According to DFT-PBEsol, Li6S2HI (C2) (+1.5% biaxial strain in the (001) plane) has a mean atomic volume of 18 Å3/atom.
At the EAM (force field) level, AgAl7 (#166) shows a mean atomic volume of 17 Å3/atom.
At the AM05 level, Pb2SeTe (#160) shows a mean atomic volume of 42 Å3/atom.
According to DFT-PBEsol, Al5CuNbTi (#123) ((001) biaxial strain, ε = +1%) has a mean atomic volume of 16 Å3/atom.
According to DFT-PBEsol, KNb2O6Rb (#123) (+1.6% [001] uniaxial strain) has a mean atomic volume of 13 Å3/atom.
At the DFT (r2SCAN) level, MgZnO2 (P-3m1) (+1.2% uniaxial strain along [11-20]) shows a mean atomic volume of 10 Å3/atom.
At the PET-OMAD-S (machine-learned potential) level, Al4As7Ga4Sb (#6) (-2% [001] uniaxial strain) shows a mean atomic volume of 23 Å3/atom.
At the DFT-PBEsol level, Al2NbNi9 (#123) (+1.5% [100] uniaxial strain) shows a mean atomic volume of 11 Å3/atom.
According to rev-vdW-DF2, cubic GeS (#225) has a mean atomic volume of 20 Å3/atom. When GeS (Pnma) is measured, the volume is 20.48 Å³/atom (diffraction).
According to PET-OMat-S+D3(BJ) (machine-learned potential), α-PbO (P4/nmm) (-1.5% biaxial strain in the (001) plane) has a mean atomic volume of 20 Å3/atom. In experiments on unstrained PbO (P4/nmm), the volume is 19.67 Å³/atom (182 K, diffraction).
According to DFT-PBEsol, As4Au3La3 (#220) has a mean atomic volume of 23 Å3/atom.
According to DFT-PBE, Cs2I6Pd (#139) has a mean atomic volume of 44 Å3/atom.
According to DFT-PBE, AlO4TlZn (#160) has a mean atomic volume of 12 Å3/atom.
At the DFT (r2SCAN) level, Ga5InN6 (#156) ((0001) biaxial strain, ε = +1.5%) shows a mean atomic volume of 12 Å3/atom.
At the PET-OMAD-S (machine-learned potential) level, Cu2NiZn (#123) (pressure: 4 GPa) shows a mean atomic volume of 11 Å3/atom. Measurements on Cu2NiZn (P4/mmm) at ambient pressure find a volume of 12.01 Å³/atom (diffraction).
At the DFT-PBE level, Co4Fe9Mn3 (#47) (+0.75% [001] uniaxial strain) shows a mean atomic volume of 11 Å3/atom.